{"compound": "As₃In₅PSb", "space_group": "R3m, rhombohedral", "method": "PBEsol", "remark": "without LO-TO splitting", "top zone-centre optical mode [cm⁻¹]": 300}
{"compound": "Ag₃Cl₅Fr₂", "space_group": "C2/m, monoclinic", "system": "at the lattice parameters of Fr₂Na₃Cl₅", "method": "HSE06", "remark": "without LO-TO splitting", "top zone-centre optical mode [cm⁻¹]": 185}
{"compound": "zirconium monotelluride (ZrTe)", "space_group": "P-6m2, hexagonal", "system": "uniaxial strain ∥ [11-20]: -1.5%", "method": "CHGNet 0.3.0 (machine-learned potential)", "remark": "doubtful: it relaxed to a cell whose proportions differ from the given one's by over 8%; without LO-TO splitting", "top zone-centre optical mode [cm⁻¹]": 153}
{"compound": "CsNi₂O₄Rb₃", "space_group": "Amm2, orthorhombic", "method": "PBEsol", "remark": "without LO-TO splitting", "top zone-centre optical mode [cm⁻¹]": 839}
{"compound": "Cl₂F₂K₂Pb", "space_group": "I4/mmm, tetragonal", "method": "r2SCAN", "remark": "without LO-TO splitting", "top zone-centre optical mode [cm⁻¹]": 209}
{"compound": "LaPZn₅", "space_group": "P4/mmm, tetragonal", "method": "PBEsol", "remark": "without LO-TO splitting", "top zone-centre optical mode [cm⁻¹]": 208}
{"compound": "HfS2", "space_group": "Fd-3m", "method": "PBEsol", "remark": "without LO-TO splitting", "top zone-centre optical mode [cm⁻¹]": 328, "experimental value": "HfS2 (P-3m1): highest zone-centre phonon = 338 cm⁻¹ (Raman at room temperature)"}
{"compound": "Cu₂GeMgTe₄", "space_group": "I-42m, tetragonal", "method": "optPBE-vdW", "remark": "without LO-TO splitting", "top zone-centre optical mode [cm⁻¹]": 253}
{"compound": "Pb₅SSe₂Te₂", "space_group": "R-3m, rhombohedral", "method": "r2SCAN", "remark": "without LO-TO splitting", "top zone-centre optical mode [cm⁻¹]": 197}
{"compound": "TiIrCoGe", "space_group": "I-4m2", "system": "+2% uniaxial strain along [001]", "method": "PBEsol", "remark": "without LO-TO splitting", "top zone-centre optical mode [cm⁻¹]": 297}
{"compound": "CoLaP", "space_group": "I4₁md, tetragonal", "system": "ε_biax = -0.8% in the (001) plane", "method": "r2SCAN", "remark": "without LO-TO splitting", "top zone-centre optical mode [cm⁻¹]": 308}
{"compound": "Ge₃SeTe₂", "space_group": "P3m1, trigonal", "method": "CHGNet 0.3.0 (machine-learned potential)", "remark": "without LO-TO splitting", "top zone-centre optical mode [cm⁻¹]": 147}
{"compound": "ZrRuZn2", "space_group": "P4/mmm", "method": "PBEsol", "remark": "without LO-TO splitting", "top zone-centre optical mode [cm⁻¹]": 246}
{"compound": "FeSi", "space_group": "Pm-3m", "system": "-2% biaxial strain in the (110) plane", "method": "HSE12s", "remark": "without LO-TO splitting", "top zone-centre optical mode [cm⁻¹]": 400, "experimental value": "unstrained FeSi (cubic B20, P213): highest zone-centre phonon = 436 cm⁻¹ (Raman scattering)"}
{"compound": "Li₂SiSrTe₄", "space_group": "I-42m, tetragonal", "method": "HSE06", "remark": "without LO-TO splitting", "top zone-centre optical mode [cm⁻¹]": 365}
{"compound": "Mo4Pt3Cu", "space_group": "Cmm2", "method": "EAM (force field)", "remark": "without LO-TO splitting", "top zone-centre optical mode [cm⁻¹]": 200}
{"compound": "Na₂Rh", "space_group": "Fm-3m, cubic", "system": "at a pressure of 2 GPa", "method": "r2SCAN", "remark": "doubtful: the run may have ended in a false, metastable or unconverged electronic or spin state; without LO-TO splitting", "top zone-centre optical mode [cm⁻¹]": 196}
{"compound": "AgAuRb₂Se₂", "space_group": "P-6m2, hexagonal", "method": "PBEsol", "remark": "without LO-TO splitting", "top zone-centre optical mode [cm⁻¹]": 160}
{"compound": "Pt3Ag2Cu", "space_group": "P-3m1", "system": "+2% uniaxial strain along [11-20]", "method": "PBEsol", "remark": "without LO-TO splitting", "top zone-centre optical mode [cm⁻¹]": 243}
{"compound": "germanium(II) sulfide (GeS)", "space_group": "R-3m, rhombohedral", "method": "rVV10", "remark": "without LO-TO splitting", "top zone-centre optical mode [cm⁻¹]": 328}
{"compound": "CNTa₂", "space_group": "P3m1, trigonal", "system": "under biaxial strain of -3% in the (0001) plane, other dimensions fixed", "method": "r2SCAN", "remark": "without LO-TO splitting", "top zone-centre optical mode [cm⁻¹]": 748}
{"compound": "Al₂Se₅", "space_group": "C2/m, monoclinic", "system": "uniaxial strain ∥ [010]: -2%", "method": "SevenNet-0+D3(BJ) (machine-learned potential)", "remark": "without LO-TO splitting", "top zone-centre optical mode [cm⁻¹]": 404}
{"compound": "zinc silicon nitride (ZnSiN₂)", "space_group": "P3m1, trigonal", "method": "PBEsol", "remark": "without LO-TO splitting", "top zone-centre optical mode [cm⁻¹]": 1005}
{"compound": "CaMoO₆Sr₂", "space_group": "C2/m, monoclinic", "method": "HSE06", "remark": "without LO-TO splitting", "top zone-centre optical mode [cm⁻¹]": 818}
{"compound": "ordered In₀.₈Al₀.₂As", "space_group": "Imm2, orthorhombic", "method": "r2SCAN", "remark": "without LO-TO splitting", "top zone-centre optical mode [cm⁻¹]": 341}
{"compound": "TaNbP2", "space_group": "Pmm2", "system": "-1.5% biaxial strain in the (010) plane", "method": "PET-OMat-S (machine-learned potential)", "remark": "without LO-TO splitting", "top zone-centre optical mode [cm⁻¹]": 395}
{"compound": "ditin trioxide (Sn₂O₃)", "space_group": "P2₁/c, monoclinic", "method": "PBEsol", "remark": "without LO-TO splitting", "top zone-centre optical mode [cm⁻¹]": 628}
{"compound": "zinc-blende gallium(III) antimonide", "space_group": "F-43m, cubic", "system": "under +2.25% shear between [110] and [001]", "method": "vdW-DF2", "remark": "without LO-TO splitting", "top zone-centre optical mode [cm⁻¹]": 186, "experimental value": "unstrained GaSb (zinc blende, F-43m): highest zone-centre phonon = 225.6 cm⁻¹ (Raman scattering)"}
{"compound": "Ga₂O₃S₃Si₂", "space_group": "P1, triclinic", "system": "at the lattice parameters of Al₂Si₂S₃O₃", "method": "r2SCAN", "remark": "without LO-TO splitting", "top zone-centre optical mode [cm⁻¹]": 904}
{"compound": "CdTi₃Zn₂", "space_group": "Cmmm, orthorhombic", "system": "at the lattice parameters of Ti₃Zn₂Ga", "method": "r2SCAN", "remark": "without LO-TO splitting", "top zone-centre optical mode [cm⁻¹]": 287}
{"compound": "Cu2Al3", "space_group": "P-3m1", "system": "+1.2% shear strain between [11-20] and [0001]", "method": "HSE06", "remark": "without LO-TO splitting", "top zone-centre optical mode [cm⁻¹]": 348}
{"compound": "La₂Mg₂Pd", "space_group": "I4/mmm, tetragonal", "system": "ε_biax = +3% in the (001) plane", "method": "PET-MAD-S 1.6 (machine-learned potential)", "remark": "without LO-TO splitting", "top zone-centre optical mode [cm⁻¹]": 211}